Computed values

[HSE06 hybrid DFT] Ag1 S1 Se1 Y1 (space group P2_1, monoclinic) (remark: doubtful: it includes the strain energy of another functional's geometry): E_form = -1.5 eV per atom
[DFT-LDA] Al1 N2 Y1 (space group P3m1, trigonal), +3% uniaxial deformation along [1-100]: E_strain = 4.736 meV/atom, uniaxial tensile stress (negative in compression) = 3.605 GPa
[r2SCAN meta-GGA] Cu2 Se1 Sn1 Te2 (space group Cmc2_1, orthorhombic): calculated band gap = 0.0 eV
[LDA+U] Au1 O3 Ta1 (space group R-3c, rhombohedral): calculated Eg (direct) = 1.127 eV
[DFT (PBEsol)] Cu1 Ga1 Pt1 (space group P6_3/mmc, hexagonal): lowest Γ-point phonon frequency excluding acoustic modes (imaginary reported as negative) = 19.15 1/cm
[r2SCAN meta-GGA] Mg4NbSO4 (space group I4/m): density ρ = 4.191 g/cm³, mean nearest-neighbour (NN) spacing = 2.093 angstrom, unit cell dimension a = 7.038 angstrom, unit-cell parameter c = 4.578 angstrom, mean interatomic distance between oxygen and its 6 nearest neighbouring atoms = 2.222 angstrom, mean interatomic distance between sulfur and its 6 nearest neighbouring atoms = 2.371 angstrom
[DFT (PBEsol)] TaCu2Al (space group P4/mmm), on the lattice of TaCo2Al: mean magnitude of the group velocity on the Fermi surface = 5.905 10⁵ m/s
[SG4] Ge2 Sc1 (space group Fmmm, orthorhombic): density of electronic states g(E) within roughly 0.4 eV on either side of the Fermi level = 0.675 states/eV per atom
[PET-OMAD-S (machine-learned potential)] C2 N1 Re9 (space group P-62m, hexagonal): B0 = 386 GPa
[LAK] Cd1 Ge4 Hg1 Pd2 Y2 (space group C222, orthorhombic) (remark: doubtful: it includes the strain energy of another functional's geometry): excess enthalpy over a mechanical mixture of I-4m2 YPdCdGe2 and I-4m2 YPdHgGe2 = 2.214 meV/atom
[BLYP] ordered Ag2S0.5Se0.5 (space group P4mm, tetragonal) (remark: doubtful: it relaxed to a cell whose proportions differ from the given one's by over 8%): calculated Eg (direct) = 2.246 eV
[r2SCAN meta-GGA] Ca2 Mg1 O6 Te1 (space group C2/m, monoclinic): maximum zone-centre vibrational frequency of the computational cell = 765.5 1/cm
[DFT (PBEsol)] bismuth oxysulfide (Bi2O2S) (space group Pnnm, orthorhombic), external pressure of 12 GPa (remark: doubtful): orientationally averaged electronic relative permittivity εr,∞ = 11.35, isotropically averaged refractive index n(λ → ∞) = 3.369
[PET-OMat-S (machine-learned potential)] Al1 C1 Nb2 (space group R3m, rhombohedral), constrained to the Nb2GaC lattice (remark: without LO-TO splitting): ω_max(Γ) = 635 1/cm
[HSE06 hybrid DFT] Pd1 Ru1 Zr2 (space group Fm-3m, cubic): B0 = 171 GPa
[r2SCAN meta-GGA] Ga5AsSb4 (space group Imm2): V/N = 28 Å^3/atom
[HSE06 hybrid DFT] Ga2 Mo1 V1 Zr2 (space group P-4m2, tetragonal): E_form = -0.5 eV per atom
[HSE06+D3(BJ)] InSb3Se2Te4 (space group R3m): calculated band gap = 0.4 eV
[rev-vdW-DF2] Br1 Cl2 I3 Rb6 (space group C2, monoclinic): hole eff. mass (directional harmonic avg.) = 1.428 m_e
[vdW-DF-cx] MnIrCo4 (space group F-43m): calculated band gap = 0.0 eV
[HSE06 hybrid DFT] Pb2 S1 Se2 Sn2 Te1 (space group Cm, monoclinic), (001) plane strained biaxially by +2% (remark: doubtful: the cells may differ in a second way, such as a distortion that only some of them made, so their differences needn't come from the stated change): lowest Γ-point phonon frequency excluding acoustic modes (imaginary reported as negative) = -48.66 1/cm
[CHGNet 0.3.0 (machine-learned potential)] lithium superoxide (LiO2) (space group Immm, orthorhombic) (remark: doubtful: it relaxed to a cell whose proportions differ from the given one's by over 8%): V/N = 10 Å^3/atom; vs observed: LiO2 (Fm-3m): volume 8.59 Å³/atom (diffraction)
[DFT-LDA] Ca1 Ga3 Mg1 (space group I-4m2, tetragonal): density of electronic states g(E) within roughly 0.2 eV on either side of the Fermi level = 0.247 states/eV per atom
[PET-OMAD-S (machine-learned potential)] Al3 As2 In3 P4 (space group P3m1, trigonal): E_form = -0.3 eV per atom
[DFT (PBEsol)] B1 Cl1 La2 (space group R-3m, rhombohedral): B0 = 56 GPa
[evGW0@r²SCAN] B2AsSb (space group R3m): calculated Eg (direct) = 2.013 eV
[HSE06 hybrid DFT] Ca6 Cd3 Ga2 Mg1 (space group I4mm, tetragonal): density of electronic states g(E) within roughly 0.4 eV on either side of the Fermi level = 0.490 states/eV per atom
[DFT (PBEsol)] Ag2 Li2 Se1 Te1 (space group P-6m2, hexagonal) (remark: without LO-TO splitting): ω_max(Γ) = 301 1/cm
[rVV10] ZrW2S5Se (space group Cm) (remark: without LO-TO splitting): ω_max(Γ) = 405 1/cm
[HSE06 hybrid DFT] Ni4 Rh1 Ta1 (space group F-43m, cubic), (001) plane strained biaxially by +1.5%: calculated band gap = 0.0 eV
[HSE06 hybrid DFT] NaBaAgHfSe4 (space group I-4): E_form = -1.4 eV per atom
[DFT (PBEsol)] hexagonal InFeO3 (space group P6_3/mmc, hexagonal), external pressure of 3 GPa (remark: not the ground state; doubtful; without LO-TO splitting): ω_max(Γ) = 688 1/cm